crystal  symmetry  case  method  remark  result  measured
ZrTa  Cmmm  (010) surface, 7.2 Å film  r²SCAN+D3(BJ)-ATM+SOC  -  E_surf 2.0 J m-2  -
In2Sc3N5  C2/m, monoclinic  -  PET-MAD-S 1.6 (machine-learned potential)  -  volume per atom 12 Å^3/atom  -
Ga4As2BrCl  Pm, monoclinic  -  DFT-PBEsol  -  longitudinal sound speed in the polycrystalline material 3.122 km/s; isotropic aggregate V_S 1.525 km/s; θ_D from elastic constants 169.9 K  -
InGaTe2  R-3m, rhombohedral  -  DFT-PBEsol  -  a 4.226 angstrom; lattice parameter c 20.78 angstrom; theoretical density 6.816 g/cm³; average nearest-neighbour interatomic distance 2.968 angstrom; shortest interatomic distance 2.944 angstrom  -
tetragonal AgGaS2  -  -  DFT (r2SCAN)  -  a 5.749 angstrom; lattice parameter c 10.40 angstrom  a = 5.75, c = 10.29 Å (chalcopyrite, 298 K)
face-centered cubic Pd  -  Pt_Pd defect, 1 in 27  DFT-PBEsol  -  energy of substitution -0.1 eV  -
PtNi2  Immm, orthorhombic  Pt_Ni[0] defect, 27-atom cell  DFT-PBEsol  -  average outward movement of the atoms coordinating the defect site 0.031 angstrom; maximum atomic displacement in the host lattice 0.081 angstrom  -
Ge5Si3  P3m1, trigonal  -  HSE06@PBE  -  calculated widest gap in the density of states around E_F 0.998 eV; calculated energy gap between occupied and unoccupied states 0.998 eV  -
TaTi3Si4  Pmmm, orthorhombic  Ti_Si[0] defect (site 1 of 2), 32-atom cell  DFT-PBE  -  density of states within about 0.4 eV of the Fermi energy 0.643 states/eV per atom  -
CoCuGe2(100) surface  Pmn21, orthorhombic  7.1 Å film  DFT-PBE  -  density of states within about 0.4 eV of the Fermi energy 0.707 states/eV per atom  -
TaNbSb2  Imm2  (010) surface, 3.7 Å film  DFT-PBE  -  WF 4.7 eV  -
Al6Ga2PAs7  Cm, monoclinic  -  GFN1-xTB (tight binding)  -  volume per atom 22 Å^3/atom  -
Cs3RbSe6  Cm, monoclinic  -  DFT-PBEsol  -  average distance d_avg from Rb to the 7 nearest atoms 3.560 angstrom; average distance d_avg from Cs to the 7 nearest atoms 3.610 angstrom  -
InTiF4  P-43m  (110) surface, 7.3 Å film  DFT-PBE  doubtful: the cells may differ in a second way, such as a distortion that only some of them made, so their differences needn't come from the stated change  average nearest-neighbour interatomic distance 1.961 angstrom; shortest interatomic distance 1.813 angstrom  -
Mg2Co3Ni3C2  P-4m2, tetragonal  Co_Mg[0] defect (next to 4 Co and 8 Ni), 40-atom cell, from the pure elements  DFT-PBEsol  -  defect formation enthalpy ΔH_f 2.0 eV  -
Na4MgTe2Br2  I4/mmm, tetragonal  -  DFT (r2SCAN)  doubtful: it includes the strain energy of another functional's geometry  formation energy from the elements -1.3 eV atom⁻¹  -
rock-salt MgSe(110) surface  Fm-3m, cubic  7.8 Å film  MACE-MPA-0+D3(BJ) (machine-learned potential)  -  E_surf 0.9 J m-2  -
WTe2  -  Sb_W defect in a sheet, 1 in 12  DFT (LDA)  -  WF 4.7 eV  -
Hf2ZrTiO8  Pm  neutral O vacancy (next to 2 Hf and 1 Zr), 24-atom cell, from the pure elements  DFT-PBEsol  -  defect formation enthalpy ΔH_f 6.1 eV  -
GeSi2  Cm, monoclinic  C_Ge defect (site 4 of 4), 1 in 12  DFT (LDA)  doubtful: it includes the strain energy of another functional's geometry  energy of substitution 1.4 eV  -
In3Al2P2As3(010) surface  Cm, monoclinic  6.2 Å film  DFT (r2SCAN)  -  average nearest-neighbour interatomic distance 2.438 angstrom; film thickness (nucleus to nucleus) 4.785 angstrom; shortest interatomic distance 2.312 angstrom  -
TaWO4(010) surface  Cmmm, orthorhombic  10.7 Å film  DFT-PBE  -  average nearest-neighbour interatomic distance 1.979 angstrom; film thickness (nucleus to nucleus) 10.01 angstrom; shortest interatomic distance 1.878 angstrom  -
PbSnO2  P4mm, tetragonal  2D slab, 2 layers  rev-vdW-DF2  -  cleavage energy E_cl 0.6 J m-2  -
NiCdAl4  C2/m  -  WC  -  density of states within about 0.4 eV of the Fermi energy 0.330 states/eV per atom  -
BaSr2Ti3O9  Cmmm  -  DFT-PBE  -  a 5.617 angstrom; cell length b 16.83 angstrom; lattice parameter c 3.967 angstrom  -
NbS2  P63/mmc, hexagonal  -  DFT (LDA)  -  density of states within about 0.2 eV of the Fermi energy 0.847 states/eV per atom  -
spinel CdAl2O4  Fd-3m  -  DFT-PBE  -  formation energy from the elements -2.4 eV atom⁻¹  formation enthalpy = -1917 kJ/mol (298 K, Kubaschewski's thermochemical tables)
SrPd2As2  P2/m  Pt substituting for Pd, 1 in 12  DFT (r2SCAN)  -  a 4.281 angstrom; cell length b 4.306 angstrom; lattice parameter c 5.497 angstrom; average nearest-neighbor distance at the 4-coordinate dopant site 2.551 angstrom; relative change in volume per atom 0.106 %  -
Ta2O5  Cmmm, orthorhombic  -  PET-MAD-S 1.6 (machine-learned potential)  -  volume per atom 14 Å^3/atom  Ta2O5 (Pmmm): volume = 12.73 Å³/atom (diffraction)
W2CoNi(110) surface  Pmmm, orthorhombic  8.6 Å film  DFT-PBEsol  -  WF 5.2 eV  -
In2CO(11-20) surface  P3m1, trigonal  7.4 Å film  DFT-PBEsol  doubtful: it includes the strain energy of another functional's geometry  E_surf 1.1 J m-2  -
HfO2  Pca21, orthorhombic  V_Hf[0] defect, 24-atom cell  AM05  doubtful  net spin magnetic moment per cell 4 μ_B  -